Formula & Space group & System & Theory & Remark & Result & expt. \\
\hline
chalcopyrite CGSe & - & - & PET-MAD-S 1.6 (machine-learned potential) & - & cell volume per atom 21.9 Å³/atom & volume = 21.76 Å³/atom (293 K, diffraction) \\
MoC2 & I4/mmm & - & DFT-PBEsol & - & mass density 7.355 g cm⁻³; average nearest-neighbor distance 1.672 Å; cell parameter a 3.046 Å; length of lattice vector c 5.839 Å; mean distance d_avg of the 10 nearest atoms from the C site 2.322 Å & - \\
Ca2TiSnO6 & Pmm2 & - & DFT-PBE & - & E_form -2.60 eV atom⁻¹ & - \\
MnCoNi6 & P4/mmm & - & DFT-PBE & - & E_form -0.06 eV atom⁻¹ & - \\
high quartz (silicon(IV) oxide) & - & uniaxial [0001] strain of -0.5% & PBE0@PBE & - & calculated direct band gap 8.355 eV & unstrained SiO2 (P42/mnm): optical gap = 8.75 eV (single crystal, 290 K, optical absorption threshold) \\
blue gold (AuIn2) & - & - & DFT-PBEsol & doubtful & mass density 10.13 g cm⁻³ & density = 10.3 g/cm³ \\
TiW & R3 & - & PET-OMat-S (machine-learned potential) & - & cell volume per atom 16.4 Å³/atom & - \\
Au & Fm-3m & - & DFT (r2SCAN) & - & cell volume per atom 17.8 Å³/atom & volume = 16.88 Å³/atom (293 K, diffraction) \\
Ru4GeSi & P-6m2 & - & DFT-PBEsol & - & net magnetization 0.21 μ_B/atom & - \\
CuPb4Se4S4 & R3m & - & PBE+D3 & - & calculated energy gap 0.00 eV & - \\
Sn4S5Se3 & Cm & at 4 GPa & PBE+D3(BJ) & - & calculated direct band gap 0.542 eV & SnS1.25Se0.75 (alloy, P-3m1) at ambient pressure: optical gap = 1.71 eV (300 K, piezoreflectance) \\
Ru2PtNi & C2/m & - & RPBE & doubtful: it includes the strain energy of another functional's geometry & E_form 0.10 eV atom⁻¹ & - \\
EuAgNiP2 & I-4m2 & - & DFT-PBEsol & - & cell volume per atom 16.1 Å³/atom & - \\
CoNiGeSi & Pm & uniaxial [001] strain of -1% & DFT-PBEsol & - & length of lattice vector c 5.777 Å; mass density 7.403 g cm⁻³; average nearest-neighbor distance 2.280 Å; min. Ge–1NN distance 2.284 Å; longest Ge–X distance (X = first-shell neighbor) 2.634 Å; average Poisson strain 0.406 % & - \\
orthorhombic barium dichloride & - & - & PBE+D3(BJ) & - & bulk modulus 33 GPa & bulk modulus = 47.2 GPa \\
ordered CuGa0.5Al0.5O2 & P-3m1 & uniaxial [0001] strain of +2% & DFT-PBEsol & - & cell volume per atom 10.5 Å³/atom & - \\
La4AgMnO8 & Cmmm & - & PBE+U & - & cell volume per atom 15.1 Å³/atom & - \\
BaSnO2 & P4mm & - & DFT (r2SCAN) & - & arithmetic mean of the Voigt and Reuss shear moduli 23.39 GPa; isotropic Young's modulus in the Voigt–Reuss–Hill (VRH) scheme 60.47 GPa; elastic constant C11 96.28 GPa; elastic constant C12 87.43 GPa; elastic constant C13 44.06 GPa & - \\
BiSbTe3 & - & sheet, biaxial in-plane strain ε = -0.5% & DFT-PBEsol & - & ΔE vs. the undeformed cell 0.385 meV/atom; average in-plane stress (tensile positive) -0.380 N/m & - \\
ordered GaP0.6As0.4 & R3m & uniaxial [1-100] strain of -4.5% & vdW-DF2 & - & hole effective mass (harmonic mean over directions) 0.135 m₀ & - \\
YSc2In3N6 & C2/m & - & DFT-PBE & - & cell volume per atom 13.0 Å³/atom & - \\
EuSrHfSnO6 & F-43m & - & DFT-PBE & - & largest local magnetic moment (spin contribution) 6.683 μB & - \\
TiMoS3 & P2_1/m & -0.75% (001) biaxial strain & GFN1-xTB (tight binding) & doubtful: it relaxed to a cell whose proportions differ from the given one's by over 8% & density of electronic states g(E) within roughly 0.2 eV on either side of the Fermi level 2.157 states/eV per atom; ΔE vs. the undeformed cell 0.478 meV/atom; average in-plane stress (tensile positive) -0.603 GPa & - \\
Al4HfZrC5 & R3m & -3% (0001) biaxial strain & DFT-PBE & - & density of electronic states g(E) within roughly 0.4 eV on either side of the Fermi level 0.152 states/eV per atom & - \\